formula; space group; system; observed; functional; remark; result
Mo4W2NbTa2; C2/m; -; -; MS0; -; D(E) averaged from about 0.2 eV below to about 0.2 eV above EF 0.428 states/eV per atom
rutile NbO2; P42/mnm; -; a = 4.84, c = 2.99 Å (rutile type, powder), density 5.9 g/cm³ (rutile type); DFT-r2SCAN; -; "cell length a 4.942 Å; cell parameter along the c axis 2.891 Å; theoretical density 5.874 g/cm³; mean NN distance 2.005 Å"
ScLu3Sb4; Pm-3m; +1.5% strain applied along the [111] axis; -; DFT-HSE06; -; calculated Eg 0.0 eV
Sn4Cd2Se5Te; P3m1; -; -; WC; -; D(E) averaged from about 0.4 eV below to about 0.4 eV above EF 0.135 states/eV per atom
Ni2Rh5Mn; I4/mmm; -; -; PBEsol+DMFT; -; "long-time d-shell moment in the paramagnet (maximum over sites) 3.420 μB; largest unscreened (instantaneous) d-shell local moment 3.644 μB"
InCs2Cl5; P4/mmm; -; -; PET-OMat-S (machine-learned potential); -; "elastic stiffness coefficient c44 3.38 GPa; isotropic Poisson ratio (VRH) 0.287; longitudinal wave speed cL in a polycrystal 2.306 km/s; transverse elastic wave velocity in the polycrystal 1.260 km/s; θD from the mean sound velocity 124.2 K"
MnBeSe2; I-42d; -; -; CAM-B3LYP; not the ground state; magnetization M 1.2 Bohr magnetons per atom
TiSe2; P6_3mc; (0001)-plane biaxial strain: +1.6%; unstrained TiSe2 (1T, normal (undistorted) phase, P-3m1): band gap 0.08 eV (single crystal, ARPES); HSE06+D3(BJ); doubtful; calculated Eg 0.3 eV